At the HSE06 level, BeYRbS₃ (Cmcm) shows a calculated min. direct gap of 3.64 eV.
At the r2SCAN level, Ta2AuC (P63/mmc) shows a D_calc of 16.10 g cm⁻³, an E_compound − E_competing phases of 33 meV per atom, a cohesion energy of 7.23 eV atom⁻¹ and a Fermi-level density of states of 0.48 per eV per atom.
At the r²SCAN+rVV10 level, KBrO₃ (potassium bromate) (R3m) shows a cell volume per atom of 16.2 A^3/atom. In experiments on it, the volume is 16.95 Å³/atom (diffraction).
At the HSE06 level, ordered KIn₀.₅Al₀.₅F₄ (P1) shows a calculated VBM–CBM gap of 7.61 eV.